First-principles data

NbWSi4, (100)-oriented slab, about 8 Å thick ({001} on the underlying tetragonal axes), with As for the outermost Si / r²SCAN / work function Φ 4.8 eV
LaPt2Si2 (P4/nmm), (110) surface, 6.4 Å film / GGA-PBEsol / work function Φ 4.0 eV
orthorhombic ThReB4 (Cmmm), (010) facet, 4.8 Å film / r2SCAN+SOC / work function Φ 3.3 eV
tetragonal In2AsBi (P4mm), 2D sheet, 1 layer / LDA (remark: doubtful) / work function Φ 4.2 eV
MgZnO2, (110) film, about 8 Å thick ({100} on the underlying cubic axes), with Hg for the outermost Zn / WC / work function Φ 3.5 eV
tetragonal YInN2 (P4/mmm), (110) facet, 9.6 Å film / GGA-PBEsol / work function Φ 3.8 eV
rock-salt scandium nitride (Fm-3m), (110) facet, 11.1 Å film / PBE+D2 / work function Φ 3.1 eV
rhombohedral InSbTe3 (R3m), 2D sheet, 3 layers / vdW-DF2 (remark: doubtful) / work function Φ 5.3 eV
rock-salt YAs (Fm-3m), (001) surface, 11.5 Å film / WC / work function Φ 4.0 eV
orthorhombic platinum silicide, (100) facet, 5.6 Å film / GGA-PBEsol / work function Φ 5.1 eV; vs measured: PtSi (Pnma): work function = 5.4 eV (300 K)
TiGeSi (Fdd2), (010) surface, 8.5 Å film / LDA / work function Φ 4.1 eV
hexagonal CoFe (P-6m2), (11-20) facet, 8.7 Å film / GGA-PBEsol / work function Φ 4.2 eV
Co2ICl3, 2D sheet / optB86b-vdW (remark: doubtful) / work function Φ 6.1 eV
orthorhombic Pd2InSb (Pmn2_1), (100) facet, 5.9 Å film / GGA-PBE / work function Φ 4.3 eV
FeO (P42/mmc), (101) surface, 9.9 Å film / GGA-PBE (remark: not the ground state) / work function Φ 5.0 eV; vs measured: FeO (NaCl type, Fm-3m): work function = 3.85 eV
tetragonal LaFeSi (P4/nmm), (101) facet, 10.5 Å film / PW91 (remark: doubtful) / work function Φ 3.6 eV; vs measured: LaFeSi (P4/nmm): work function = 3.2 eV (powder)
orthorhombic NbMnB2 (Amm2), (010) facet, 4.8 Å film / GGA-PBE / work function Φ 4.2 eV
tetragonal ScTaMnCo (P4mm), (110) facet, 8.6 Å film / r²SCAN (remark: doubtful) / work function Φ 4.2 eV
orthorhombic Nb2S5 (Pmmn), (010) facet, 15.1 Å film / GGA-PBE / work function Φ 5.3 eV
monoclinic Sc4InN5 (C2/m), (100) facet, 9.2 Å film / GGA-PBEsol / work function Φ 3.5 eV
orthorhombic WSiC2 (Pmn2_1), (010) facet, 13.3 Å film / r²SCAN / work function Φ 4.7 eV
rock-salt indium phosphide (Fm-3m), (001) facet, 5.5 Å film / LDA / work function Φ 5.3 eV; vs measured: InP (zincblende, F-43m): work function = 4.65 eV (5e+15 carriers per cm³, 300 K, n-type, photoemission)
orthorhombic IrPdSi2 (Pmn2_1), (100) facet, 3.5 Å film / r²SCAN / work function Φ 4.7 eV
Al, (111) film, about 12 Å thick / PBE+D3 / work function Φ 4.1 eV
Cr2In (I4/mmm), (110) surface, 4.3 Å film / r2SCAN+rVV10 / work function Φ 4.9 eV
PdTa2S3Te2Se, 2D sheet / GGA-PBE (remark: doubtful) / work function Φ 5.0 eV
TiRhCoAl (P4mm), (110) surface, 4.2 Å film / GGA-PBE / work function Φ 4.5 eV
rhombohedral AuInSn (R-3m), (11-20) facet, 7.0 Å film / GGA-PBE / work function Φ 4.2 eV
alpha-MoSi2 (I4/mmm), (110) surface, 6.8 Å film / vdW-DF-C09 / work function Φ 4.2 eV; vs measured: MoSi2 (I4/mmm): work function = 4.5 eV (approximate mid-value of reported values)
nickel (Ni), (111)-oriented slab, about 10 Å thick, with Au for the outermost Ni / GGA-PBE / work function Φ 5.0 eV
orthorhombic ScVSi4 (F222), (110) facet, 6.3 Å film / GGA-PBE / work function Φ 4.1 eV
hexagonal TiCoSi (P-62m), (10-10) facet, 15.6 Å film / GGA-PBE / work function Φ 3.9 eV